First-principles data

ordered Ga₀.₅Al₀.₅N (11-20) in No. 156, 6.3-Å-thick slab by PBE0@PBE -> calculated minimum vertical band gap 4.128 eV
ordered W₀.₅Mo₀.₅S₂ in No. 59, ultrathin sheet, thickness 1 layer by PBE0@PBE -> calculated minimum vertical band gap 2.981 eV [experiment: bulk W0.5Mo0.5S2 (alloy, P63/mmc): smallest direct gap 1.85 eV (photoluminescence)]
ordered Mg₀.₅Cd₀.₅Te in No. 160 by PBE+D4 -> calculated minimum vertical band gap 1.402 eV
anatase-type ZrO2 in I41/amd, (001) surface, 10.7 Å film by PBEsol -> calculated minimum vertical band gap 3.299 eV [experiment: bulk ZrO2 (monoclinic, P21/c): smallest direct gap 5.3 eV (electron energy loss spectroscopy)]
diamond cubic Si (110), 9.6-Å-thick slab passivated with hydrogen by PBEsol -> calculated minimum vertical band gap 0.939 eV [experiment: bulk Si (Fd-3m): smallest direct gap 3.34 eV (at zone centre)]
Zr2TiSnN4Cl4 in Fmm2, sheet, 1 layer by r2SCAN+D3(BJ) -> calculated minimum vertical band gap 1.788 eV
ordered RbCl₀.₅I₀.₅ (110) in No. 123, 8.8-Å-thick slab by HSE06@PBE -> calculated minimum vertical band gap 4.534 eV
2H-Si₀.₅Ge₀.₅ by HSE06@PBE -> calculated minimum vertical band gap 1.036 eV
Cs₂SnI₆ double perovskite (111), 7.0-Å-thick slab by AM05 -> calculated minimum vertical band gap 0.644 eV
MgZn₂S₃ (11-20) in No. 160, 5.8-Å-thick slab by PBEsol -> calculated minimum vertical band gap 2.883 eV
ScAlN2 in P4/mmm, (110) surface, 8.7 Å film by r²SCAN -> calculated minimum vertical band gap 1.858 eV
SnSiGe2 in P3m1, (11-20) surface, 6.2 Å film, hydrogen-capped by PBEsol -> calculated minimum vertical band gap 2.135 eV
ScGaAlN₃ (010) in No. 44, 8.8-Å-thick slab by HSEsol -> calculated minimum vertical band gap 3.157 eV
Ga₃As₂Sb in No. 44 by HSE06@PBE -> calculated minimum vertical band gap 0.798 eV
LaTaO4 in I-4m2, (100) surface, 8.0 Å film by r²SCAN -> calculated minimum vertical band gap 4.451 eV
MoSeTe in No. 186, ultrathin sheet, 2-layer by LDA+SOC -> calculated minimum vertical band gap 0.630 eV
AgHF2 in R-3m by HSE03 -> calculated minimum vertical band gap 3.259 eV
Sn2SSe in R-3m, (11-20) surface, 8.3 Å film by HSE06 -> calculated minimum vertical band gap 1.313 eV
ZnS in P42/mnm by HSE06@PBE -> calculated minimum vertical band gap 3.449 eV [experiment: ZnS (β, F-43m): band gap 3.66 eV]
ordered In₀.₅Ga₀.₅P (11-20) in No. 156, 6.0-Å-thick slab by HSE06@PBE -> calculated minimum vertical band gap 2.115 eV [experiment: bulk In0.5Ga0.5P (alloy, F-43m): band gap 1.9 eV (298 K, direct, random alloy (disordered Ga/In))]
MgCaCl₄ in No. 10, ultrathin sheet, 2-layer by HSE06@PBE -> calculated minimum vertical band gap 6.892 eV
Ga₂AlAs₂Sb (100) in No. 31, 4.1-Å-thick slab by HSE06@PBE -> calculated minimum vertical band gap 2.245 eV
α-MgH₂ (100), 13.5-Å-thick slab by HSE06@PBE -> calculated minimum vertical band gap 4.812 eV
SnGeSSe in No. 26, ultrathin sheet, 3-layer by rev-vdW-DF2 -> calculated minimum vertical band gap 1.032 eV
α-quartz SiO2 in P3121, (10-10) surface, 15.9 Å film by HSE06@PBE -> calculated minimum vertical band gap 4.391 eV [experiment: bulk SiO2 (P42/mnm): optical gap 8.75 eV (single crystal, 290 K, optical absorption threshold)]
MgTe, (10-10) slab, ~7 Å thick, outermost Te replaced by S by PBE -> calculated minimum vertical band gap 1.424 eV
CdCl₂ in No. 166, ultrathin sheet, 2-layer by LDA (VWN) -> calculated minimum vertical band gap 3.444 eV [experiment: bulk CdCl2 (R-3m): band gap 6.4 eV (single crystal, near-normal-incidence reflectance)]
galena (PbS) in Fm-3m, (001) surface, 9.0 Å film by HSEsol -> calculated minimum vertical band gap 1.445 eV [experiment: bulk PbS (rocksalt, Fm-3m): smallest direct gap 0.41 eV (300 K)]
orthorhombic AgInS₂ (110), 10.6-Å-thick slab by r²SCAN -> calculated minimum vertical band gap 1.125 eV [experiment: bulk AgInS2 (Pna21): band gap 1.94 eV (powder, diffuse reflectance)]
GaBi, (110) slab, ~9 Å thick, outermost Bi replaced by As by HSEsol -> calculated minimum vertical band gap 0.463 eV
Ga2AlSb3 in P3m1, (11-20) surface, 8.8 Å film by PBEsol -> calculated minimum vertical band gap 1.052 eV
ordered Zr₀.₅Ti₀.₅O₂ in No. 119 by PW91 -> calculated minimum vertical band gap 2.574 eV [experiment: Zr0.5Ti0.5O2 (alloy, Pbcn): band gap 3.65 eV (diffuse reflectance at room temperature)]